First-principles data

TaSiAs (space group P4/nmm) was studied in r²SCAN, where its density of states within about 0.2 eV of the Fermi level equals 0.235 states/eV per atom, its Drude plasma energy (mean over directions) equals 2.735 eV, its Drude plasma energy (in the basal plane) equals 2.547 eV, its Drude plasma energy (along c) equals 3.077 eV, its resistivity times mean free path, ρλ (mean over directions) equals 32.17 10⁻¹⁶ Ω m² and its resistivity times mean free path, ρλ (in the basal plane) equals 34.55 10⁻¹⁶ Ω m².
tetragonal Mo2CaO4 (space group No. 141) (+2.4% axial strain in the [100] direction) was studied in AM05, where its largest spin moment on one atom equals 1.560 μB.
tetragonal CuMoHf (space group No. 129) was studied in HSE06, where its density of states within about 0.2 eV of the Fermi level equals 0.349 states/eV per atom, its shear modulus (Hill average) equals 82.84 GPa, its Young's modulus (Hill average) equals 213.7 GPa, its elastic constant C11 equals 295.3 GPa, its elastic constant C12 equals 117.3 GPa and its elastic constant C13 equals 106.5 GPa.
Within r2SCAN+D4, BSe (space group R-3m) (-0.8% biaxial strain in the (0001) plane) is found to have an energy relative to the unstrained cell of 1.966 meV/atom and a mean in-plane stress, positive in tension of -2.402 GPa.
tetragonal Na2Cs2OAt2 (space group No. 139) was studied in PBEsol, where its shear modulus (Hill average) equals 4.87 GPa, its Young's modulus (Hill average) equals 12.95 GPa, its elastic constant C11 equals 24.32 GPa, its elastic constant C12 equals 22.09 GPa and its elastic constant C13 equals 2.75 GPa.
tetragonal ZrHf3CN3 (space group No. 107) (with the lattice vectors of Hf3TiCN3) was studied in PBEsol, where its resistivity from phonons at 300 K (in the basal plane) equals 9.081 μΩ cm, its resistivity from phonons at 300 K (along c) equals 15.15 μΩ cm, its electron-phonon coupling constant λ equals 0.482 and its electrons' mean free path at 300 K equals 9.176 nm.
Within WC, rhombohedral TlLiKSb (space group No. 160) (remark: doubtful: the gap is so narrow that the bands may be inverted) is found to have an electron effective mass of 0.27 electron masses.
Within DD-RSH-CAM, orthorhombic In3CsBr4 (space group No. 65) (with the lattice vectors of TlIn3Br4) is found to have a calculated smallest direct gap of 2.527 eV.
Nb2Pd (space group P4/nmm) (at 2 GPa) was studied in CHGNet 0.3.0 (machine-learned potential), where its volume equals 17.1 Å³ per atom.
Cr3Rh (space group Pm-3m) was studied in PET-OMat-S (machine-learned potential), where its lowest optical phonon at the zone centre (negative if imaginary) equals 152.6 cm⁻¹.
Within BLYP, spinel cadmium indate (+1% strain along the [001] axis, no transverse cell relaxation) is found to have a calculated smallest direct gap of 1.175 eV.
Within r2SCAN+rVV10, monoclinic MoWSnSe6 (space group No. 8) (with the lattice vectors of SnWMoS6) is found to have a density of states within about 0.2 eV of the Fermi level of 0.191 states/eV per atom.
Within PET-MAD-S 1.6+D3(BJ) (machine-learned potential), rhombohedral ordered Hg0.25Zn0.75S0.75Te0.25 (space group No. 160) (+1.6% axial strain in the [1-100] direction) is found to have an energy relative to the unstrained cell of 0.998 meV/atom and a uniaxial stress, positive in tension of 0.945 GPa.
Within LDA, tetragonal HgAg2GeTe4 (space group No. 82) (biaxially strained by +0.75% in the (001) plane) is found to have an energy relative to the unstrained cell of 0.404 meV/atom and a mean in-plane stress, positive in tension of 0.300 GPa.
Within HSE06, B19 AuTi martensite (biaxially strained by -3% in the (100) plane) is found to have a volume of 16.2 Å³ per atom. Experiment gives unstrained AuTi (Pm-3m) a volume of 17.23 Å³/atom (diffraction).
Within r²SCAN, KRhTe2 (space group R-3m) (remark: doubtful) is found to have a hole mass (harmonic mean over directions) of 0.644 m_e.
Within WC, trigonal Sn2SrS3 (space group No. 164) is found to have an electron effective mass of 0.21 electron masses.
Within PBEsol, BaAl4Ge2Si (space group P4/mmm) is found to have an elastic constant C33 of 67.55 GPa, an elastic constant C44 of 11.22 GPa, a Poisson's ratio (Hill average) of 0.363, a longitudinal speed of sound in a polycrystal of 4.107 km/s, a transverse speed of sound in a polycrystal of 1.902 km/s and an elastic Debye temperature of 229.8 K.
Within r²SCAN, orthorhombic WV (space group No. 65) (with the lattice vectors of TaW) is found to have a mean distance to the nearest neighbour of 2.772 Å and a mean distance from the V site to its 8 nearest neighbours of 2.794 Å.
W2GaC (space group R3m) was studied in PBEsol, where its elastic constant C13 equals 219.8 GPa, its elastic constant C33 equals 366.1 GPa, its elastic constant C44 equals 140.2 GPa, its Poisson's ratio (Hill average) equals 0.314, its longitudinal speed of sound in a polycrystal equals 4.856 km/s and its transverse speed of sound in a polycrystal equals 2.530 km/s.
AlGa2NAs2 (space group Imm2) was studied in SevenNet-l3i5 (machine-learned potential), where its volume equals 18.5 Å³ per atom.
Within PET-OMat-S (machine-learned potential), rock-salt ZnO (space group Fm-3m) (-1% uniaxial strain along [111]) is found to have an energy relative to the unstrained cell of 0.670 meV/atom and a uniaxial stress, positive in tension of -2.052 GPa.
Within rev-vdW-DF2, monoclinic AsH (space group No. 11) is found to have a volume of 17.0 Å³ per atom.
Within PBEsol, monoclinic ordered Mg0.5Hg0.5Se0.5Te0.5 (space group No. 8) is found to have a shear modulus (Hill average) of 12.04 GPa, a Young's modulus (Hill average) of 33.00 GPa, a highest zone-centre vibration of the computed cell of 279.2 cm⁻¹, a Poisson's ratio (Hill average) of 0.370, a longitudinal speed of sound in a polycrystal of 3.163 km/s and a transverse speed of sound in a polycrystal of 1.436 km/s.
Within r²SCAN, anatase TiO2 (space group I41/amd) (+1.6% uniaxial strain along [001], other dimensions held) (remark: without LO-TO splitting) is found to have a highest zone-center phonon of 624 cm⁻¹. Measurements on unstrained TiO2 (anatase, I41/amd) find a highest zone-centre phonon of 639 cm⁻¹ (powder, Raman).
monoclinic BiSrSe3 (space group No. 12) was studied in HSE06, where its calculated smallest direct gap equals 1.716 eV.
tetragonal SnAlZn2Ba (space group No. 107) was studied in PBEsol, where its bulk modulus equals 53 GPa.
Within r²SCAN, BeHg3Te4 (space group P3m1) is found to have a volume of 32.2 Å³ per atom.
tetragonal Cu4FeS4 (space group No. 121) (P = 4.5 GPa) was studied in r²SCAN, where its volume equals 15.9 Å³ per atom.
orthorhombic ordered Mg0.2Cd0.8S0.4Se0.6 (space group No. 44) (+3% (001) biaxial strain, out-of-plane dimension fixed) was studied in r²SCAN, where its mean distance to the nearest neighbour equals 2.622 Å, its shortest distance from Cd to its first shell of neighbours equals 2.608 Å and its longest distance from Cd to its first shell of neighbours equals 2.698 Å.
rhombohedral Ga2Zn2O5 (space group No. 160) (biaxially strained by -1.5% in the (10-10) plane) was studied in PBEsol, where its volume equals 10.8 Å³ per atom.
Within N12, monoclinic magnesium orthotitanate (space group No. 12) (with the lattice vectors of Mg2HfO4) is found to have a mean electronic relative permittivity of 4.252 and a long-wavelength refractive index (mean over directions) of 2.062. In the lab, unstrained Mg2TiO4 (cubic, Fd-3m) shows a refractive index of 1.959 (at 589 nm).